With PBE+D3(BJ), we obtain for hexagonal Be-Mg compound BeMg [P-6m2] (at 8 GPa) (remark: doubtful) a mean carrier speed at the Fermi energy of 8.724 10⁵ m/s.
With DFT-PBEsol, we obtain for cubic calcium titanium oxide [Pm-3m] a mean atomic volume of 11.4 Å^3/atom. In the lab, CaTiO3 (Pnma) shows a volume of 11.18 Å³/atom (diffraction).
With DFT-r2SCAN, we obtain for orthorhombic tungsten molybdenum nitride W3Mo5N8 [Pmm2] (Pmm2 order with 56% unlike pairs) a mean atomic volume of 10.0 Å^3/atom.
Calculations on orthorhombic aluminum tantalum sulfide AlTaS4 [Cmmm] (+1% uniaxial strain along [100]) with DFT-PBEsol yield a maximum first-shell S–neighbour separation r_max of 2.533 Å and a mean transverse strain ε_trans of -0.139 %.